DFT results

With AM05, we obtain for CuF [F-43m] a density of states within about 0.2 eV of the Fermi level of 1.339 states/eV per atom and a mean Fermi velocity of 0.906 10⁵ m/s.
With r2SCAN, we obtain for CSi7 [Amm2] (-1.2% biaxial strain in the (100) plane) a density of states within about 0.2 eV of the Fermi level of 0.066 states/eV per atom, an energy relative to the unstrained cell of 4.149 meV/atom and a mean in-plane stress, positive in tension of -3.107 GPa.
Calculations on fluorite-type LaH$_2$ [Fm$\bar{3}$m] with WC yield a density of states within about 0.2 eV of the Fermi level of 0.318 states/eV per atom, a mean Fermi velocity of 5.083 10⁵ m/s, a Drude plasma energy (mean over directions) of 3.955 eV and a resistivity times mean free path, ρλ (mean over directions) of 16.68 10⁻¹⁶ Ω m². In the lab, LaH2 (Fm-3m) shows a plasma energy of 3.88 eV (film, ellipsometry).
With PBE, we obtain for Pt$_7$Au [Fm$\bar{3}$m] a density of states within about 0.2 eV of the Fermi level of 1.497 states/eV per atom.
With PBE, we obtain for Ni$_3$AuAg$_2$ [P$\bar{3}$m1] (with the lattice vectors of Ni$_3$AuIn$_2$) (remark: doubtful) a density of states within about 0.2 eV of the Fermi level of 1.298 states/eV per atom and a spin polarisation near the Fermi level of -59.50 %.
Calculations on CrZrCN [R3m] (-1.5% (0001) biaxial strain) with PBEsol (remark: not the ground state) yield a density of states within about 0.2 eV of the Fermi level of 0.634 states/eV per atom, a mean Fermi velocity of 2.795 10⁵ m/s, a spin polarisation near the Fermi level of 51.89 %, a largest spin moment on one atom of 2.035 μB, an energy relative to the unstrained cell of 7.840 meV/atom and a mean in-plane stress, positive in tension of -7.630 GPa.
Calculations on Sc2InB2N5 [Immm] with vdW-DF-cx yield a density of states within about 0.2 eV of the Fermi level of 0.105 states/eV per atom.
Calculations on Ag2InSn [P4/mmm] (+1% biaxial strain in the (001) plane) with PBEsol yield a density of states within about 0.2 eV of the Fermi level of 0.339 states/eV per atom, a mean Fermi velocity of 11.22 10⁵ m/s and a mean in-plane stress, positive in tension of 1.170 GPa.
With PBEsol, we obtain for HfW$_2$MoN$_4$ [P$\bar{3}$m1] a density of states within about 0.2 eV of the Fermi level of 0.345 states/eV per atom.
Calculations on CaF2-type NiSi$_2$ ([001] axis strained uniaxially by -2%) with revPBE yield a density of states within about 0.2 eV of the Fermi level of 0.304 states/eV per atom, a mean Fermi velocity of 6.934 10⁵ m/s, an energy relative to the unstrained cell of 1.459 meV/atom and a uniaxial stress, positive in tension of -1.558 GPa.
With PBE, we obtain for Ga$_2$PCl [R$\bar{3}$m] a density of states within about 0.2 eV of the Fermi level of 0.337 states/eV per atom.
Calculations on Nb2Mo3 [C2/m] (+1% uniaxial strain along [100]) with r2SCAN yield a density of states within about 0.2 eV of the Fermi level of 0.529 states/eV per atom, an energy relative to the unstrained cell of 0.888 meV/atom and a uniaxial stress, positive in tension of 1.781 GPa.
With rSCAN, we obtain for CaZn$_5$ [P6/mmm] a density of states within about 0.2 eV of the Fermi level of 0.311 states/eV per atom.
With SCAN, we obtain for Nb [Fm$\bar{3}$m] a density of states within about 0.2 eV of the Fermi level of 1.414 states/eV per atom and a mean Fermi velocity of 5.239 10⁵ m/s.
Calculations on Pd$_5$InAs [P4/mmm] with LDA yield a density of states within about 0.2 eV of the Fermi level of 0.150 states/eV per atom.
With PW91, we obtain for NiAl$_7$ [Cmmm] a density of states within about 0.2 eV of the Fermi level of 0.386 states/eV per atom.